formula & symmetry & case & functional & elastic Debye temperature [K] & lab value \\
\hline
BaPtZn & No. 187 & - & BLYP & 183.5 & - \\
Sc2SeS & No. 166 & - & hybrid DFT (HSE06) & 404.8 & - \\
ZrNiCuAl & No. 164 & - & PET-OMat-S (machine-learned potential) & 411.5 & - \\
Sc3Al3N2O6 & No. 12 & - & DFT-PBEsol & 638.9 & - \\
Be5MgS4Te2 & No. 156 & - & DFT (r2SCAN) & 443.1 & - \\
NaLiZnGeSe4 & No. 7 & - & DFT (r2SCAN) & 201.0 & - \\
BeCd2ZnS4 & No. 160 & - & DFT-PBEsol & 287.0 & - \\
TiCd2Sn & No. 123 & - & hybrid DFT (HSE06) & 271.8 & - \\
Y3Lu5O4 & No. 5 & - & DFT-PBEsol & 311.5 & - \\
GeSi4 & Imma & - & PET-OMAD-S (machine-learned potential) & 484.0 & - \\
La2ScZrP4 & No. 10 & - & DFT-PBEsol & 402.6 & - \\
Ca2AuPd & No. 123 & - & DFT (r2SCAN) & 225.4 & - \\
Ti2Au & No. 139 & - & hybrid DFT (HSE06) & 345.5 & - \\
LiAg3Ge2O6 & No. 4 & - & SevenNet-0 (machine-learned potential) & 250.3 & - \\
BaIn2 & No. 191 & - & DFT (r2SCAN) & 195.0 & - \\
Nb2Mo4RuPt & No. 47 & - & DFT-PBEsol & 389.7 & - \\
CrAu3 & No. 221 & - & rVV10 & 159.5 & - \\
Ga7NAs6 & No. 146 & - & DFT-PBEsol & 351.6 & - \\
SrCaNBr & No. 164 & - & DFT (LDA) & 354.0 & - \\
calcium magnesium silicide (CaMgSi) & No. 62 & - & DFT (r2SCAN) & 512.1 & - \\
monoclinic hafnium(IV) oxide & - & at 6 GPa & DFT (r2SCAN) & 488.0 & HfO2 (P21/c) at ambient pressure: Debye temperature = 484 K (polycrystal, from elastic constants, from sonic-resonance elastic moduli) \\
Ba4PCl5 & Immm & - & DFT-PBEsol & 192.6 & - \\
VRuCo2 & No. 123 & - & SOGGA & 588.4 & - \\
CoSnSi & No. 11 & - & DFT (r2SCAN) & 322.6 & - \\